DFT results

[DFT (LDA)] W2AlSi3 in P4mm: volume = 13.6 Å³ per atom
[hybrid DFT (HSE06)] Ga5P4Sb in Cm: volume = 21.9 Å³ per atom
[optPBE-vdW] TeS in P1, (001) biaxial strain, ε = -3%: volume = 28.7 Å³ per atom
[DFT (r2SCAN)] YTiPt in P4/nmm: volume = 21.5 Å³ per atom
[PET-OMat-S (machine-learned potential)] Mn3CdTe4 in P-43m (remark: not the ground state): volume = 33.2 Å³ per atom
[PBEsol+D3] InAlN2 in P-4m2: volume = 12.8 Å³ per atom
[DFT-PBEsol] Fe6AlGe in P4/mmm: volume = 11.6 Å³ per atom
[LAK] HfZrSnN in P-6m2: volume = 17.5 Å³ per atom
[DFT-PBEsol] CuZn2Ge in Pmm2: volume = 14.4 Å³ per atom
[DFT-PBEsol] Cu2Ga2SO3 in Cm: volume = 12.0 Å³ per atom
[DFT (LDA)] Cs2RbSbF6 in Fm-3m: volume = 20.6 Å³ per atom
[DFT (r2SCAN)] RbTlPdF3Br in Pm: volume = 22.4 Å³ per atom
[hybrid DFT (HSE06)] Al2PSbO8 in Cmmm: volume = 9.0 Å³ per atom
[hybrid DFT (HSE06)] PtZnIn in F-43m: volume = 19.9 Å³ per atom
[r2SCAN+rVV10] Ag6N2O6SeS in R3: volume = 14.1 Å³ per atom
[PET-MAD-S 1.6 (machine-learned potential)] CsRbK2BeAs2 in R3m: volume = 37.7 Å³ per atom
[DFT-PBEsol] magnesium boron nitride (Mg3BN3) in P4/mmm: volume = 10.7 Å³ per atom [experimental value: Mg3BN3 (P63/mmc): volume = 12.46 Å³/atom (diffraction)]
[DFT (r2SCAN)] manganese sulfide (MnS) in I-4m2: volume = 21.3 Å³ per atom [experimental value: MnS (F-43m): volume = 21.95 Å³/atom (diffraction)]
[r2SCAN+rVV10] Ca4Zr3O10 in I4/mmm: volume = 14.0 Å³ per atom
[MACE-MPA-0 (machine-learned potential)] CdIr2Ge2 in I4/mmm: volume = 17.8 Å³ per atom
[DFT (r2SCAN)] ordered In0.25Ga0.75P0.75Sb0.25 in P3m1, (11-20) biaxial strain, ε = -1.6%: volume = 23.2 Å³ per atom
[vdW-DF2] In2Al2NP3 in Amm2: volume = 21.7 Å³ per atom
[MACE-MPA-0 (machine-learned potential)] Au2Cu2SnSb in I4mm, (001) biaxial strain, ε = -1%: volume = 18.9 Å³ per atom
[PET-OMat-S (machine-learned potential)] NaLiTe in Pnma: volume = 24.8 Å³ per atom [experimental value: volume = 25.07 Å³/atom (diffraction)]